Experimentally, bulk CdO (Fm-3m) has a band gap of 0.84 eV (100 K, thermoreflectance). With HSE06 hybrid DFT, we obtain for tetragonal cadmium oxide(101) (space group I4/mcm, #140) (8.0 Å film) a calculated band gap of 1.83 eV.
Calculations on tetragonal Fr2HgF2Cl2(100) (space group I4/mmm, #139) (9.9 Å film) with r²SCAN+D3(BJ)-ATM yield a surface formation energy of 0.26 J m-2.
Calculations on a neutral copper antisite on the uranium site (CuU) in cubic UCu5 (space group F-43m, #216) (24-atom cell) with DFT (PBEsol) (remark: doubtful) yield a DOS within ~0.4 eV of E_F of 1.199 states/eV per atom and a largest local magnetic moment (spin contribution) of 1.518 Bohr magnetons.
With HSE06 hybrid DFT, we obtain for rhombohedral La2Zr3Zn2(11-20) (space group R3m, #160) (5.1 Å film) (remark: doubtful: it includes the strain energy of another functional's geometry) a surface formation energy of 1.14 J m-2.
With r2SCAN meta-GGA, we obtain for niobium on the molybdenum site (NbMo) in trigonal sodium hexachloromolybdate(III) (space group P-31c, #163) (1 in 4) a lattice constant a of 6.855 Å, a lattice parameter c of 12.30 Å, an average nearest-neighbor distance at the 6-coordinate dopant site of 2.503 Å and a volume change per atom of 0.320 %.
With r2SCAN meta-GGA, we obtain for Er substituting for Sc in thortveitite (Sc2Si2O7) (space group C2/m) (1 in 8) a net spin magnetization integrated over the cell of 3 Bohr magnetons and a largest local magnetic moment (spin contribution) of 2.926 Bohr magnetons.
With DFT (PBEsol), we obtain for a neutral fluorine self-interstitial (F_{i}) in trigonal LiRuF6 (space group P312, #149) (24-atom cell) (remark: doubtful) a calculated widest DOS gap near the Fermi level E_F of 0.593 eV.
With HSE06 hybrid DFT, we obtain for orthorhombic SrPb4SeS4 (space group Imm2, #44) a D_calc of 6.825 g/cc, a mean distance to the closest neighbouring atom of 2.991 Å, a lattice constant a of 4.257 Å, a lattice parameter b of 6.023 Å, a lattice parameter c of 21.33 Å and an average distance d_avg from Se to the 6 nearest atoms of 3.049 Å.